Computed values

Within vdW-DF-C09, Ruddlesden-Popper Ba2PbO4 (space group I4/mmm) (remark: without LO-TO splitting) is found to have a highest phonon wavenumber at q = 0 (without LO–TO splitting) of 589 cm⁻¹.
Within DFT-PBEsol, LaTiAl2O6 (space group P-3m1) is found to have a near-Fermi-level density of states (DOS, window half-width ≈ 0.2 eV) of 0.382 states/eV per atom, a DOS spin polarization near E$_F$ of 96.80 % and a maximum site-projected spin moment of 0.920 Bohr magnetons.
Within DFT (LDA), monoclinic ReMoO$_5$ (space group Cc) (at p = 4 GPa) (remark: doubtful: the average over energy may be far from the value at the Fermi level itself, and can even change the other way) is found to have a near-Fermi-level density of states (DOS, window half-width ≈ 0.4 eV) of 0.366 states/eV per atom.
Within PET-MAD-S 1.6 (machine-learned potential), Rh2O3(III)-type In$_2$O$_3$ ((001)-plane biaxial strain: +3%) is found to have a V/N of 13 Å³/atom. As measured, unstrained In2O3 (R-3c) has a volume of 12.61 Å³/atom (diffraction).
Within DFT-r2SCAN, monoclinic Mg$_2$MnB$_6$ (space group C2/m) is found to have a magnetic moment of 0.4 μB/atom.
orthorhombic Pb$_2$ZrSnO$_6$ (space group Pmm2) was studied in DFT-PBE, where its lattice parameter a equals 4.159 Å, its lattice parameter b equals 8.269 Å, its c lattice constant equals 4.250 Å, its volumetric mass density equals 8.182 g/cm^3 and its average nearest-neighbor distance equals 2.148 Å.
orthorhombic InGaPAs (space group I2$_1$2$_1$2$_1$) was studied in SevenNet-0 (machine-learned potential), where its Debye temperature (elastic) equals 259.9 K.
Within PET-OMat-S (machine-learned potential), trigonal Pd$_2$In$_3$ (space group P$\bar{3}$m1) is found to have a ΔH$_f$ of -0.5 eV/atom. Measurements on it find a formation enthalpy of -276.2 kJ/mol (powder, 320 K, liquid-tin solution calorimetry).
Within DFT-HSE06, an ultrathin sheet of ZrSnSe$_4$ (under an in-plane biaxial strain of -0.75%) is found to have a theoretical E$_g$^dir of 1.013 eV.
rhombohedral SnSi$_4$Ge$_5$ (space group R3m) was studied in DFT-PBE, where its ΔH$_f$ equals 0.1 eV/atom.
Within DFT-HSE06, double perovskite MgLa$_2$TiO$_6$ is found to have a theoretical E$_g$^dir of 4.876 eV.
Within DFT-PBEsol, cubic CaLaNi$_2$O$_6$ (space group Fm$\bar{3}$m) is found to have a theoretical bandgap energy of 0.0 eV.
MgNbC2 (space group P4/mmm) was studied in DFT-PBE, where its ΔH$_f$ equals 0.2 eV/atom.
Within DFT-HSE06, tetragonal KLaHf$_2$O$_6$ (space group P4/mmm) is found to have a theoretical bandgap energy of 5.0 eV.
Within DFT-HSE06, an ultrathin sheet of Mo$_2$SeTe$_3$ (-0.5% uniaxial strain along the shortest lattice vector) (remark: doubtful) is found to have an IP of 5.5 eV.
Within DFT-PBEsol, rhombohedral LaSbSc$_2$O$_6$ (space group R32) is found to have an effective mass of electrons of 0.45 mₑ.
Ag2H2PCl (space group Pm) (+0.5% biaxial strain in the (100) plane) was studied in PBE+D3(BJ), where its V/N equals 18 Å³/atom.
FeCo2Pd (space group Pmm2) was studied in DFT-PBEsol, where its lattice parameter a equals 2.588 Å, its lattice parameter b equals 4.131 Å, its c lattice constant equals 4.403 Å, its volumetric mass density equals 9.879 g/cm^3 and its average nearest-neighbor distance equals 2.492 Å.
Within PBE+U, trigonal Ba$_3$MgV$_2$O$_9$ (space group P$\bar{3}$m1) is found to have a ΔH$_f$ of -2.9 eV/atom.
Within DFT-PBE, Sc5AlN6 (space group C2/m) is found to have a shortest Sc–neighbor distance in the first coordination shell of 2.202 Å and a distance from Sc to its farthest first-shell neighbor of 2.303 Å.
tetragonal PbTiO3 (space group P4mm) was studied in DFT-PBEsol, where its theoretical bandgap energy equals 1.7 eV.
tetragonal Mg$_3$PdCu$_8$ (space group P$\bar{4}$m2) was studied in revPBE, where its near-Fermi-level density of states (DOS, window half-width ≈ 0.4 eV) equals 0.353 states/eV per atom.
Within DFT-PBE, full-Heusler TiAlRu$_2$ is found to have a near-Fermi-level density of states (DOS, window half-width ≈ 0.2 eV) of 0.906 states/eV per atom, an average v$_F$ of 3.283 10⁵ m/s, a polycrystalline shear modulus in the Voigt-Reuss-Hill approximation of 92.99 GPa, a Young's modulus (Voigt–Reuss–Hill average) of 243.1 GPa, an elastic tensor component C$_{11}$ of 330.2 GPa and an elastic tensor component C$_{12}$ of 150.1 GPa.
monoclinic Cd$_8$Se$_3$Te$_5$ (space group Pm) (under uniaxial strain of -1.2% in the [010] direction) was studied in DFT-r2SCAN, where its lattice parameter a equals 7.881 Å, its lattice parameter b equals 4.475 Å, its c lattice constant equals 15.03 Å, its volumetric mass density equals 5.637 g/cm^3, its average nearest-neighbor distance equals 2.723 Å and its shortest Te–neighbor distance in the first coordination shell equals 2.794 Å.
monoclinic Sn$_3$Si$_4$C$_5$Ge$_2$ (space group Cm) was studied in DFT-r2SCAN, where its ΔH$_f$ equals 0.4 eV/atom.
Within DFT-PBEsol, BaBiO2I (space group Cmcm) is found to have a ΔH$_f$ of -1.9 eV/atom.
Within PBE+U, orthorhombic SrCo$_4$BiO$_7$ (space group Cmc2$_1$) is found to have a ΔH$_f$ of -1.6 eV/atom.
Within DFT-r2SCAN, rhombohedral Mg$_2$SnSiO$_6$ (space group R3) is found to have a theoretical E$_g$^dir of 4.110 eV.
Within DFT-PBEsol, delta′-Ti$_2$N (space group I4$_1$/amd) is found to have a V/N of 12 Å³/atom. In experiments on it, the volume is 12.58 Å³/atom (diffraction).
Within DFT-PBE, monoclinic Cu$_6$SbAsS$_8$ (space group Pm) ((100)-plane biaxial strain: +1.2%) is found to have a theoretical bandgap energy of 0.0 eV.
orthorhombic AgCu$_2$Sn (space group Amm2) ((100)-plane biaxial strain: -0.75%) was studied in DFT-PBEsol, where its distance from Cu to its farthest first-shell neighbor equals 3.007 Å.
tetragonal K$_3$NaCu$_4$Mo$_4$N$_8$ (space group I$\bar{4}$m2) (at p = 4.5 GPa) was studied in DFT-PBE, where its near-Fermi-level density of states (DOS, window half-width ≈ 0.4 eV) equals 0.534 states/eV per atom.